Q: What does DFT-PBEsol give for the (001) surface of GeSiO4 [P21] (21.1 Å film)?
A: The E_vac − E_VBM is 8.07 eV.

Q: What does DFT-PBEsol give for the (001) lead iodide surface [P42/mnm, no. 136] (4.7 Å thick film)?
A: The E_vac − E_VBM is 6.13 eV.

Task: estimate the DFT-PBEsol result for a 2D sheet of Al4Te2SeS (remark: doubtful).
Answer: E_vac − E_VBM 5.02 eV

Q: What does DFT (LDA) give for a 2D sheet of 3R-molybdenum disulfide (1L nanosheet)?
A: The E_vac − E_VBM is 6.16 eV.
In experiments on MoS2 (2H monolayer, P63/mmc), the ionisation energy is 6.02 eV (monolayer, UPS).

Q: What does PBE+D3(BJ) give for the (11-20) surface of Si2CGe [P3m1] (6.9 Å film)?
A: The E_vac − E_VBM is 4.50 eV.

Task: estimate the DFT (LDA) result for a 2D sheet of Pt3SSe5 [Cm, no. 8] (1L nanosheet) (remark: doubtful).
Answer: E_vac − E_VBM 5.79 eV

Task: estimate the DFT (LDA) result for the (11-20) surface of HgZnSe2 [R3m] (8.3 Å film).
Answer: E_vac − E_VBM 5.58 eV

Task: estimate the WC result for the (001) surface of BiS2 [C2/m] (4.4 Å film).
Answer: E_vac − E_VBM 5.42 eV

Q: What does DFT-PBE give for a 2D sheet of ScBi2SbTe6 [Cm, no. 8] (1L nanosheet) (remark: doubtful)?
A: The E_vac − E_VBM is 4.96 eV.

Q: What does DFT-PBEsol give for the (11-20) InBP2 surface [P3m1, no. 156] (7.2 Å thick film)?
A: The E_vac − E_VBM is 4.84 eV.

Task: estimate the DFT (LDA) result for a sheet of GeSb2SeTe3 [R3m] (1 layer) (remark: doubtful).
Answer: E_vac − E_VBM 5.25 eV

Q: What does r2SCAN+D3(BJ) give for a 2D sheet of 2H-tungsten disulfide (1L nanosheet)?
A: The E_vac − E_VBM is 5.89 eV.
Experimentally, WS2 (R3m) has an ionisation energy of 5.74 eV (film, 1 layer).

Q: What does DFT-PBE give for a 2D sheet of WSSe (remark: doubtful)?
A: The E_vac − E_VBM is 5.49 eV.

Task: estimate the DFT-PBE result for the (11-20) MgAl2N2 surface [R-3m, no. 166] (4.5 Å thick film).
Answer: E_vac − E_VBM 3.82 eV

Q: What does DFT (LDA) give for a sheet of Hf2TiS6 [C2/m] (2 layers)?
A: The E_vac − E_VBM is 6.35 eV.

Q: What does DFT-r2SCAN give for the (100) surface of In3P2As [Imm2] (6.3 Å film)?
A: The E_vac − E_VBM is 5.32 eV.